First-principles data

Formula; Symmetry; Case; Method; Result; measured
TaNbAsSb; Imm2; -; r²SCAN+SOC; average DOS within approximately ±0.4 eV of the Fermi level 0.303 states/eV per atom; -
VReAs; P4/nmm; -; LAK; average DOS within approximately ±0.4 eV of the Fermi level 0.633 states/eV per atom; -
L12 Ni3Al; -; -; LDA; "average DOS within approximately ±0.4 eV of the Fermi level 1.054 states/eV per atom; spin polarization near E_F -17.10 %; maximum local spin moment 0.159 μ_B"; ordered moment 0.075 μB (cubic Cu3Au type (L1_2), for Ni, magnetisation)
γ-MgAgSb; -; -; PBEsol; "average DOS within approximately ±0.4 eV of the Fermi level 0.161 states/eV per atom; G_VRH 19.59 GPa; E_VRH 53.57 GPa; elastic stiffness c11 79.33 GPa; elastic stiffness c12 61.41 GPa; elastic stiffness c44 32.82 GPa"; MgAgSb (I-4c2): Young's modulus 55 GPa (polycrystal, nanostructure, indentation)
Nb2Ni4Al3Ge3; I4/mmm; at 10 GPa; PBEsol; average DOS within approximately ±0.4 eV of the Fermi level 0.347 states/eV per atom; -
InAl5N4Sb2; R3; -; rev-vdW-DF2; average DOS within approximately ±0.4 eV of the Fermi level 0.077 states/eV per atom; -
IrAuSn4; P4/mmm; -; r²SCAN; average DOS within approximately ±0.4 eV of the Fermi level 0.390 states/eV per atom; -
GdSc4; I4/mmm; -; PBEsol; "average DOS within approximately ±0.4 eV of the Fermi level 1.709 states/eV per atom; maximum local spin moment 7.147 μ_B"; -